{"formula": "ordered Cd0.5Zn0.5S", "sg": "#115", "case": "uniaxially strained by -4.5% along [100], zero transverse strain", "xc": "GW (G0W0 from PBE)", "computed smallest direct gap [eV]": 2.196}
{"formula": "MoS3SeW", "sg": "#8", "case": "+0.75% (100) biaxial strain", "xc": "PBE+D3(BJ)", "hole mass (harmonic mean over directions) [m_e]": 0.708, "energy relative to the unstrained cell [meV/atom]": 1.566, "mean in-plane stress, positive in tension [GPa]": 1.982}
{"formula": "Au3In2Ag intermetallic", "sg": "#12", "xc": "DFT (PBEsol)", "density of states within about 0.2 eV of the Fermi level [states/eV per atom]": 0.253}
{"formula": "ordered Nb0.5Ta0.5N", "sg": "#25", "xc": "r2SCAN meta-GGA", "volume [Å³ per atom]": 11}
{"formula": "GeO12Si2Sn3", "sg": "#3", "case": "external pressure of 10 GPa", "xc": "r2SCAN meta-GGA", "lowest optical phonon at the zone centre (negative if imaginary) [cm⁻¹]": 25.82}
{"formula": "trigonal tellurium", "sg": "#152", "expt.": "band gap 0.33 eV", "xc": "HSE06 hybrid DFT", "computed band gap [eV]": 0.6}
{"formula": "Mn2AuNiSb2", "sg": "P-62m", "xc": "DFT (PBE)", "net moment [μB per atom]": 1.3}
{"formula": "TaNi2 intermetallic", "sg": "#139", "case": "external pressure of 3 GPa", "expt.": "TaNi2 (I4/mmm) at ambient pressure: volume 13.23 Å³/atom (diffraction)", "xc": "EAM (force field)", "remark": "doubtful: it relaxed to a cell whose proportions differ from the given one's by over 8%", "volume [Å³ per atom]": 12}
{"formula": "titanium dioxide-II", "expt.": "TiO2 (anatase, I41/amd): smallest direct gap 3.5 eV", "xc": "LAK", "computed smallest direct gap [eV]": 3.258}
{"formula": "AlAsBiP", "sg": "#25", "case": "external pressure of 2 GPa", "xc": "DFT (PBE)", "mean Fermi velocity [10⁵ m/s]": 5.633}
{"formula": "alumina (Al2O3)", "sg": "#169", "expt.": "Al2O3 (α (sapphire), R-3c): band gap 8.8 eV", "xc": "r2SCAN meta-GGA", "computed band gap [eV]": 5.0}
{"formula": "bct tin", "sg": "#139", "xc": "r2SCAN meta-GGA", "density of states within about 0.2 eV of the Fermi level [states/eV per atom]": 0.519, "mean Fermi velocity [10⁵ m/s]": 15.96}